First-principles data

Within DFT-PBE, PdNiSi2 in Pmn21 (-1% equibiaxial strain in (010)) is found to have an atomic volume of 13.6 A^3/atom. Within DFT-PBE, PtCu3 in Pm-3m is found to have an atomic volume of 13.0 A^3/atom. PbSiGe2 in R3m (-3% uniaxial deformation along [1-100]) was studied in PET-OMat-S (machine-learned potential), where its atomic volume equals 26.9 A^3/atom. Within optB88-vdW, HfCd2 in P63/mmc is found to have an atomic volume of 20.6 A^3/atom. Ba2SrZr3O9 in Cmmm was studied in MACE-MPA-0 (machine-learned potential), where its atomic volume equals 15.2 A^3/atom. Within DFT-PBEsol, ZrTiSiGe in Pm (at 4 GPa) is found to have an atomic volume of 15.9 A^3/atom. ZrHfS4 in Cmmm was studied in PET-OMAD-S (machine-learned potential), where its atomic volume equals 22.3 A^3/atom. ZrNb3C4 in R-3m (-1% equibiaxial strain in (0001)) was studied in CHGNet 0.3.0 (machine-learned potential), where its atomic volume equals 11.7 A^3/atom. TiPdPt2Si3Ge in Pm was studied in DFT-PBEsol, where its atomic volume equals 15.4 A^3/atom. ordered Sn0.5Ge0.5Te in Cm (+0.75% equibiaxial strain in (001)) was studied in DFT-PBE, where its atomic volume equals 31.3 A^3/atom. Within DFT-PBEsol, LiAlS2 in P3m1 (+3% biaxial strain in the (0001) plane) is found to have an atomic volume of 20.2 A^3/atom. Measurements on NaAu2 (Fd-3m) find a volume of 20.16 Å³/atom (diffraction). Within DFT-PBEsol, NaAu2 in Fd-3m is found to have an atomic volume of 20.1 A^3/atom. When unstrained TiSi2 (Fddd) is measured, the volume is 14.14 Å³/atom (diffraction). C54 titanium disilicide in Fddd (-2.4% uniaxial deformation along [010]) was studied in DFT-PBE, where its atomic volume equals 13.9 A^3/atom. InAlPAs in Pmm2 was studied in PET-OMAD-S (machine-learned potential), where its atomic volume equals 24.0 A^3/atom. Within DFT-PBE, In2CTe in R3m (+2% equibiaxial strain in (0001)) is found to have an atomic volume of 26.5 A^3/atom. Within DFT (r2SCAN), ordered In0.75Al0.25N in Pm (+1.5% equibiaxial strain in (100)) is found to have an atomic volume of 14.5 A^3/atom.